* LaCuZnAsP (space group P3m1): r2SCAN ε∞ 16.07, frequency of the lowest Γ-point optical mode 65 cm^-1, wavenumber of the highest vibrational mode at the Brillouin zone center with TO–LO splitting 329 cm^-1
* Cd2ZnTeO6 (space group P21/c, no. 14): r²SCAN+rVV10 total magnetic moment per atom 0.0 μB per atom
* MgCuGa (space group Imma): r2SCAN planar-surface αs 26 %, localized surface plasmon resonance quality factor −ε1/ε2 at 532 nm 0.93, reflectance at 532 nm 73 %, visible light transmittance of a film 10 nm thick 16 %
* K2CaRhSi (space group P4/nmm, no. 129), compare: mixture: LDA volume V calculated within the local density approximation (LDA) 35.02 Å3/atom, LDA formation energy -0.492 eV atom⁻¹
* VCrSi4 (space group F222, no. 22): r2SCAN total magnetic moment per atom 0.2 μB per atom
* Cs3Ca2H4F3 (space group I4/mmm, no. 139): r²SCAN+rVV10 total magnetic moment per atom 0.0 μB per atom
* LiBO2 (space group Pmc21, no. 26): HSE06 calculated bandgap energy 8.4 eV; vs experiment: LiBO2 (P21/c): optical gap = 7.56 eV (vacuum-UV transmission cutoff)
* Rb2NaBiF6 (space group Fm-3m, no. 225): HSE06 calculated bandgap energy 6.4 eV
* K3Lu(AsO4)2 (space group P-3m1, no. 164): r2SCAN total magnetic moment per atom 0.0 μB per atom
* CaGaSnH (space group P3m1, no. 156): r²SCAN+rVV10 total magnetic moment per atom 0.0 μB per atom
* Na2Zn3As2Te (space group P63mc, no. 186): PBE crystal density 4.52 g/cm3, decomposition energy (negative if stable) -1 meV per atom, crystal binding energy relative to isolated atoms 2.18 eV atom⁻¹
* Y2Tl (space group P63/mmc, no. 194): r²SCAN+rVV10 ωp (maximum over directions) 2.81 eV, range of the plasma energy ħω_p over all directions (highest minus lowest) 0.58 eV
* Pa2CN2 (space group P-3m1, no. 164): r2SCAN total magnetic moment per atom 0.0 μB per atom
* InBr (space group Cmcm, no. 63): perturbation theory for the dielectric response (r²SCAN) electronic dielectric constant used for the polaron calculation 7.46
* Li2Au2Sn (space group R-3m, no. 166), wavelength: 633, thickness: 10: PBEsol CIELAB a* − b* -8
* CaTa2O6 (space group P-31m, no. 162): r²SCAN, on the structure from r²SCAN high-frequency dielectric constant calculated with r2SCAN 3.97
* scheelite-type PbWO4 (space group I41/a, no. 88): r2SCAN DOS effective mass of electrons mde 4.54 m₀, minimum directional electron effective mass 0.78 m₀, maximum directional electron effective mass 17.21 m₀, CB to CB+1 separation ΔE at the CBM k-point 0.58 eV, hole DOS mass 4.87 m₀, hole effective mass in the lightest direction 1.31 m₀
* kagome FeSn: r2SCAN maximum local moment m_max 2.60 μ_B, saturation magnetisation μ_0M_s 0.76 T, abs(P(EF)) 7 %, min(E_non-FM) − EFM 12 meV per magnetic atom; vs experiment: ordered moment = 1.85 μB (hexagonal kagome (CoSn type), for Fe, 100 K)
* Na2CuP (space group Cmcm, no. 63): r2SCAN ε∞ 8.79, frequency of the lowest Γ-point optical mode 108 cm^-1, wavenumber of the highest vibrational mode at the Brillouin zone center with TO–LO splitting 396 cm^-1
* LiLuTl6 (space group Fm-3m, no. 225): PBEsol logarithmic average phonon frequency ω_log 5.6 meV, London penetration depth λL in the clean limit 43 nm, ξ_clean 294 nm, superconducting gap variation over the Fermi surface 14 %, λ⟨ω²⟩ 46 meV²
* Li2MgPb (space group Fm-3m, no. 225): r2SCAN ΔHf -0.3 eV atom⁻¹
* LuYO2Cl2 (space group P4mm, no. 99): r2SCAN crystal density 6.14 g/cm3, decomposition energy (negative if stable) 45 meV per atom, crystal binding energy relative to isolated atoms 6.16 eV atom⁻¹
* Nd3ZrSb5 (space group P63/mcm, no. 193): r²SCAN+rVV10, from the Fermi surface average Drude plasma frequency 3.29 eV
* K2Zn(N3)4 (space group I-42m, no. 121): r2SCAN total magnetic moment per atom 0.0 μB per atom